Simulation summary

Compound & Symmetry & System & expt. & Functional & Remark & Result \\
\hline
α-Ca & - & biaxial ε_∥ = -4.5%, (001) plane & - & DFT-PBEsol & - & density of states within about 0.2 eV of the Fermi level 1.251 states/eV per atom; mean Fermi velocity 3.374 10⁵ m/s; Drude plasma energy (mean over directions) 3.738 eV; Drude plasma energy (in the basal plane) 3.777 eV; Drude plasma energy (along c) 3.659 eV; resistivity times mean free path, ρλ (mean over directions) 13.36 10⁻¹⁶ Ω m² \\
VWCO & R3m & - & - & RPBE & - & density of states within about 0.2 eV of the Fermi level 0.434 states/eV per atom; mean Fermi velocity 4.049 10⁵ m/s \\
NbMo2 & I4/mmm & - & - & PET-OMAD-S (machine-learned potential) & - & volume 16 Å³ per atom \\
rhombohedral KNbO3 & R3m & - & - & HSE06@PBE & - & theoretical band gap 4.0 eV \\
zinc-blende ZnO & - & biaxial ε_∥ = +1.5%, (001) plane & unstrained ZnO (zinc blende, F-43m): band gap = 3.27 eV & GW (G0W0@PBE) & - & theoretical band gap 1.7 eV \\
BN & P-6m2 & biaxially strained by -4.5% in the (0001) plane, cell otherwise fixed & - & optB88-vdW & - & energy relative to the unstrained cell 137.6 meV/atom; mean in-plane stress, positive in tension -60.60 GPa \\
cubic GaP & - & - & bulk modulus = 89.3 GPa & DFT-PBEsol & - & bulk modulus 85 GPa \\
C & Fd-3m & pressure: 8 GPa & C (Fd-3m) at ambient pressure: volume = 5.67 Å³/atom (diffraction) & PET-OMAD-S (machine-learned potential) & - & volume 6 Å³ per atom \\
SrAs2O6 & P-31m & - & - & PET-OMAD-S (machine-learned potential) & - & elastic constant C44 43.81 GPa; Poisson's ratio (Hill average) 0.283; longitudinal speed of sound in a polycrystal 6.272 km/s; transverse speed of sound in a polycrystal 3.449 km/s; elastic Debye temperature 490.3 K \\
YGa2 & P6/mmm & - & - & DFT-PBEsol & - & density of states within about 0.2 eV of the Fermi level 0.415 states/eV per atom; mean Fermi velocity 6.433 10⁵ m/s; shear modulus (Hill average) 58.75 GPa; Young's modulus (Hill average) 142.0 GPa; elastic constant C11 190.6 GPa; elastic constant C12 54.44 GPa \\
PtCu3 & Pmmm & - & PtCu3 (Pm-3m): formation enthalpy = -43.2 kJ/mol & DFT (LDA) & - & energy of formation -0.1 eV per atom \\
sphalerite ZnSe & - & - & band gap = 2.67 eV (zincblende) & PBE0@PBE & - & theoretical band gap 3.1 eV \\
B1 BaS & - & biaxially strained by -2.4% in the (110) plane, cell otherwise fixed & unstrained BaS (Fm-3m): band gap = 4.0 eV & GW (G0W0@PBE) & - & theoretical band gap 3.2 eV \\
TiPd2 & I4/mmm & - & - & EAM (force field) & doubtful: it relaxed to a cell whose proportions differ from the given one's by over 8% & volume 16 Å³ per atom \\
TaRuCN & P3m1 & - & - & DFT (LDA) & - & volume 12 Å³ per atom \\
cubic BaF2 & - & - & smallest direct gap = 11.0 eV (fluorite, single crystal, Γ15-Γ1 interband transition, above exciton peak, reflection spectra) & vdW-DF & - & theoretical smallest direct gap 6.644 eV \\